Simulation summary

monoclinic ordered Sr0.5Ca0.5LaPt4 (C2/m) / SG4 / volume per atom: 22.1 Å3/atom
cubic ordered Sc3Sn0.5Si0.5O (Fm-3m) / HSE06 / volume per atom: 16.6 Å3/atom
tetragonal RhZr2Mg (P4mm), under 3 GPa / MACE-MPA-0 (machine-learned potential) / volume per atom: 19.0 Å3/atom
orthorhombic InY (Cmcm) / PBEsol / volume per atom: 26.6 Å3/atom [observed: InY (Pm-3m): volume 27.65 Å³/atom (diffraction)]
stannite-type CdCu2GeTe4 / PBEsol / volume per atom: 27.9 Å3/atom
HgZnSe2 (Pmc21) / PBEsol / volume per atom: 25.4 Å3/atom
tetragonal PdIr4 (I4/m) / r2SCAN / volume per atom: 14.3 Å3/atom
tetragonal CuPtNb2 (I4/mmm) / PET-OMat-S (machine-learned potential) / volume per atom: 15.9 Å3/atom
brownmillerite Sr2In2O5 (Ima2), -0.8% uniaxial strain along [100] / PET-MAD-S 1.6 (machine-learned potential) / volume per atom: 15.6 Å3/atom [observed: unstrained Sr2In2O5 (Ima2): volume 15.46 Å³/atom (diffraction)]
tetragonal WCaSe4 (I41/a) / r2SCAN / volume per atom: 28.2 Å3/atom
monoclinic Sn2RbCsO3 (C2) / MACE-MPA-0 (machine-learned potential) / volume per atom: 27.1 Å3/atom
Na2MgCdAs2 (P-4m2) / BEEF-vdW / volume per atom: 23.9 Å3/atom
orthorhombic ordered SrRu2SiAs0.5P0.5 (Amm2), -1% strain applied along the [010] axis / MACE-MPA-0 (machine-learned potential) / volume per atom: 18.6 Å3/atom
Al4N3As (Pmm2) / r2SCAN / volume per atom: 12.6 Å3/atom
orthorhombic BiInCdMg (Pmmm), -2.4% strain applied along the [001] axis / PBEsol / volume per atom: 24.6 Å3/atom
cubic Ni4PdSc (F-43m), +1.5% strain applied along the [110] axis / HSE06 / volume per atom: 12.7 Å3/atom
orthorhombic Fe2Sr3O5 (Immm), under 6 GPa / PBEsol (remark: doubtful) / volume per atom: 12.8 Å3/atom
trigonal CV2 (P-3m1), +2.4% strain applied along the [11-20] axis / MS-B86bl / volume per atom: 10.8 Å3/atom [observed: unstrained CV2 (Pbcn): volume 10.99 Å³/atom (diffraction)]
orthorhombic ordered Cd0.5Hg0.5Te (Pmn21) / Stillinger-Weber (force field) / volume per atom: 36.6 Å3/atom
triclinic ordered LiIn0.5Al0.5SSe (P1) / r2SCAN / volume per atom: 22.9 Å3/atom
ScRhTe (F-43m), +0.75% biaxial strain in the (001) plane / PET-MAD-S 1.6+D3(BJ) (machine-learned potential) / volume per atom: 20.5 Å3/atom
rhombohedral YInSc2N4 (R-3m) / PBEsol / volume per atom: 12.3 Å3/atom
Cs2SnBrI3 (Immm) / PET-OMat-S (machine-learned potential) / volume per atom: 51.8 Å3/atom
rhombohedral WSSe (R3m) / GFN1-xTB (tight binding) (remark: doubtful: it relaxed to a cell whose proportions differ from the given one's by over 8%) / volume per atom: 17.5 Å3/atom